First-principles data

With BLYP+D3(BJ), we obtain for silicon dioxide [No. 141] an energy relative to the P1 phase of -22.31 meV atom⁻¹.

With r²SCAN, we obtain for FeB-type hafnium monosilicide a density of states within about 0.4 eV of the Fermi energy of 0.244 states/eV per atom.

Calculations on WSnS4 [P-6m2] with rVV10 yield a heat of formation of -0.45 eV per atom.

With HSE06@PBE, we obtain for Cd3MgS4 [No. 65] a calculated bandgap of 1.10 eV.

With TPSS, we obtain for MnCoS2 [No. 166] (+1% strain applied along the [0001] axis) a calculated bandgap of 0.00 eV.

Calculations on HgZn3S4 [No. 156] with HSE06@PBE yield a calculated direct band gap of 1.755 eV.

With GGA-PBE, we obtain for cubic CsPbBr3 [Pm-3m] (+2.4% uniaxial strain along [110], other dimensions held) a mean nearest-neighbour (NN) spacing of 3.267 Å, a shortest center-to-vertex distance in the Br coordination polyhedron of 3.004 Å and a largest Br–ligand distance in the first coordination shell of 3.040 Å.

With GGA-PBEsol, we obtain for LaScO3 [I4/mcm] (at 10 GPa) an a of 5.531 Å, a lattice parameter c of 8.016 Å, a volumetric mass density of 6.281 g/cm³, a mean nearest-neighbour (NN) spacing of 2.104 Å, a shortest center-to-vertex distance in the La coordination polyhedron of 2.431 Å and a largest La–ligand distance in the first coordination shell of 2.431 Å. In the lab, LaScO3 (perovskite, Pnma) at ambient pressure shows a density of 5.786 g/cm³ (from unit-cell volume).

Calculations on Ti3WSi4 [No. 6] with r²SCAN yield a volume of 14.5 Å³ per atom.

Calculations on yttrium antimonide [No. 225] (lattice fixed to that of YAs) with GGA-PBEsol yield a density of states within about 0.2 eV of the Fermi energy of 0.160 states/eV per atom, a mean Fermi speed of 8.219 10⁵ m/s, a Voigt–Reuss–Hill shear modulus of 49.78 GPa, a polycrystalline Young's modulus (Hill) of 132.3 GPa, an elastic stiffness c11 of 330.0 GPa and an elastic stiffness c12 of 28.67 GPa.

Calculations on lanthanum hexaboride [No. 221] (under 4 GPa pressure) with LDA yield a volume of 9.7 Å³ per atom. In the lab, LaB6 (Pm-3m) at ambient pressure shows a volume of 10.26 Å³/atom (diffraction).

Calculations on Cd2SeTe [No. 156] with GW (G0W0@PBEsol) yield a calculated bandgap of 0.80 eV.

Calculations on NaLiTiCoO4 [No. 8] (sheared by +1.5% between the [001] and [010] axes) with PW91 yield a highest spin magnetic moment among all atomic sites of 2.519 μB.

Calculations on Cu2AgSn [No. 225] ((001)-plane biaxial strain: +2.25%, cell clamped out of plane) with r²SCAN yield a mean nearest-neighbour (NN) spacing of 2.771 Å, a shortest center-to-vertex distance in the Ag coordination polyhedron of 2.771 Å and a largest Ag–ligand distance in the first coordination shell of 2.771 Å.

With GGA-PBE, we obtain for Hf4SnGeSi2O16 [No. 115] (biaxial ε∥ = +1.5%, (001) plane) a calculated direct band gap of 3.477 eV.

Calculations on Sn5Cd3O8 [No. 99] with r²SCAN yield a density of states within about 0.4 eV of the Fermi energy of 0.319 states/eV per atom.

With GGA-PBEsol, we obtain for Ag5NS4Cl2 [Amm2] a calculated bandgap of 0.49 eV.

With GGA-PBE, we obtain for gamma-tungstic oxide (remark: doubtful) a conduction-band effective mass of 0.42 m₀. In experiments on it, the electron mass is 0.9 m_e (298 K, approximate value).

With GGA-PBEsol, we obtain for Na2ZnSnO4 [P-1] (remark: doubtful) an orientationally averaged effective hole mass (harmonic average) of 2.801 m₀.

With GGA-PBE, we obtain for antiperovskite Gd3AlC (biaxial ε∥ = -0.5%, (001) plane) a volume of 23.9 Å³ per atom.

Calculations on Sr2HfNbO6 [No. 123] with GGA-PBEsol yield a density of states within about 0.2 eV of the Fermi energy of 0.230 states/eV per atom.

With rev-vdW-DF2, we obtain for SnSb2Te4 [R-3m] (-0.8% biaxial strain in the (0001) plane) an energy relative to the unstrained structure of 0.894 meV atom⁻¹ and a half-trace of the in-plane stress tensor (compression negative) of -0.546 GPa.

Calculations on Si5C3 [No. 8] ((001)-plane biaxial strain: -2.4%, cell clamped out of plane) with GFN1-xTB (tight binding) yield a density of states within about 0.2 eV of the Fermi energy of 0.057 states/eV per atom, an energy relative to the unstrained structure of 18.77 meV atom⁻¹ and a half-trace of the in-plane stress tensor (compression negative) of -9.371 GPa.

Calculations on Lu2Si3N4O3 [No. 113] with GGA-PBE (remark: doubtful) yield a heat of formation of -2.00 eV per atom.

With WC, we obtain for dhcp Al [P63/mmc] an incompressibility of 81 GPa. As measured, Al (Fm-3m) has a bulk modulus of 72.2 GPa (300 K).

Calculations on a 2D sheet of bismuth trichloride (-2.4% equibiaxial in-plane strain) with HSE06@PBE yield a calculated direct band gap of 4.489 eV.

Calculations on HfNiPb5 [No. 123] with MACE-MPA-0 (machine-learned potential) yield an elastic stiffness c11 of 65.73 GPa, an elastic stiffness c12 of 72.57 GPa, an elastic stiffness c13 of 54.85 GPa, an elastic stiffness c33 of 75.27 GPa and an elastic stiffness c44 of -5.59 GPa.

Calculations on Al2GaP2As [No. 156] with HSE06@PBE yield a calculated bandgap of 1.89 eV.

Calculations on TiSn2S3Se3 [No. 156] ((0001)-plane biaxial strain: -2.4%, cell clamped out of plane) with rev-vdW-DF2 yield a density of states within about 0.2 eV of the Fermi energy of 0.105 states/eV per atom, an energy relative to the unstrained structure of 13.64 meV atom⁻¹ and a half-trace of the in-plane stress tensor (compression negative) of -3.928 GPa.

Calculations on 4H-germanium with GGA-PBEsol yield a volume of 23.0 Å³ per atom. Measurements on Ge (Fd-3m) find a volume of 22.64 Å³/atom (298 K, diffraction).

Calculations on In2GaAlO6 [No. 146] (biaxial ε∥ = +1.2%, (0001) plane) with HSE06@PBE yield a calculated direct band gap of 3.809 eV.

Calculations on WVS4 [No. 164] with r2SCAN+rVV10 yield a density of states within about 0.4 eV of the Fermi energy of 0.147 states/eV per atom, an electron spin polarization in an energy window around EF of -35.27 % and a highest spin magnetic moment among all atomic sites of 0.966 μB.